Calculated properties

| compound | symmetry | system | theory | result | measured |
|---|---|---|---|---|---|
| Ni4Pt3Fe5 | Pm, #6 | -1.2% (001) biaxial strain | GGA-PBEsol | total magnetic moment per atom 1.40 μB per atom | - |
| Ni4CoSi10 | R-3m, #166 | - | MACE-MPA-0 (machine-learned potential) | C44 50.30 GPa | - |
| NbAl4C4 | P-3m1, #164 | - | GGA-PBE | theoretical density 3.987 g cm⁻³; average distance from each atom to its closest neighbor 2.023 Å; lattice parameter a 3.312 Å; unit-cell parameter c 21.82 Å; average distance from the Nb site to its 6 nearest neighbors 2.310 Å | - |
| Al3Ag | P4/mmm, #123 | at the lattice parameters of CoAl3 | SCAN | density of states N(E) averaged over approximately EF ± 0.2 eV 0.299 states/eV per atom; ⟨vF⟩ 10.99 10⁵ m/s | - |
| AlGa2As3 | Imm2, #44 | - | PET-OMat-S (machine-learned potential) | bulk modulus B 62 GPa | - |
| PbAlBa | P-6m2, #187 | - | GGA-PBEsol | volume per atom 32.5 Å3/atom | - |
| ordered Ga0.25Al0.75N | P-43m, #215 | external pressure of 16 GPa | HSE06 | calculated smallest direct gap 4.728 eV | Ga0.25Al0.75N (alloy, wurtzite, P63mc): band gap 5.25 eV (film, 300 K, deep-UV photoluminescence) |
| ordered W0.375Mo0.625N | Cm, #8 | +0.5% [001] uniaxial strain | GGA-PBE | density of states N(E) averaged over approximately EF ± 0.4 eV 0.405 states/eV per atom; strain energy per atom 0.323 meV atom⁻¹; axial stress under uniaxial loading (tensile positive) 2.731 GPa | - |